| Formula | Symmetry | System | Functional | Remark | Result | measured |
|---|---|---|---|---|---|---|
| LaCeO3 | P3m1 | - | PBE0 | - | total magnetic moment per atom 0.2 μB/atom | - |
| WHf2SiO8 | No. 44 | - | GGA-PBEsol | - | volumetric mass density 8.923 g/cc; mean nearest-neighbour (NN) spacing 1.891 angstrom; lattice parameter a 6.467 angstrom; b lattice parameter 6.672 angstrom; unit cell dimension c 6.011 angstrom; W-site bond length averaged over the 6 nearest neighbours 2.021 angstrom | - |
| ε-dititanium nitride | - | -0.8% equibiaxial strain in (001) | LDA | - | volume 12 Å3/atom | unstrained Ti2N (P42/mnm): volume 12.37 Å³/atom (diffraction) |
| BAlN2 | No. 115 | - | GGA-PBEsol | - | wavenumber of the lowest-lying optical phonon at the Brillouin zone centre (negative if imaginary) 423.5 1/cm; one-third of the trace of the high-frequency dielectric tensor 4.859; long-wavelength index of refraction (isotropic average) 2.204; optical anisotropy Δn (n_e − n_o) 0.004 | - |
| ScGe2SbTe5 | No. 156 | - | LAK | doubtful: it includes the strain energy of another functional's geometry | ΔH_f -0.3 eV atom⁻¹ | - |
| Mo | Im-3m | - | MS2 | - | DOS at E_F 0.568 states/eV per atom; average electron speed at the Fermi level 8.182 10⁵ m/s | - |
| MnRuPtGa | No. 216 | - | PET-OMat-S (machine-learned potential) | without LO-TO splitting | highest phonon wavenumber at q = 0 (without LO–TO splitting) 222 1/cm | - |
| CoFe | Cmmm | - | MEAM (force field) | - | energy difference ΔE with respect to the Amm2 phase 4.19 meV/atom | - |
| Si3Sb4 | No. 220 | - | GGA-PBE | - | volume 27 Å3/atom | - |
| VNb2TaC4 | R3m | +1.5% uniaxial strain along [0001], other dimensions held | r²SCAN | - | N(E) within ~0.2 eV of E_F 0.395 states/eV per atom | - |
| cuprite cuprous oxide | - | +3% strain applied along the [111] axis | LDA | - | calculated band gap E_g 0.6 eV | unstrained Cu2O (Pn-3m): band gap 2.1 eV (298 K) |
| HfTi2V2N5 | No. 166 | -1.6% strain applied along the [0001] axis | r²SCAN | - | volume 10 Å3/atom | - |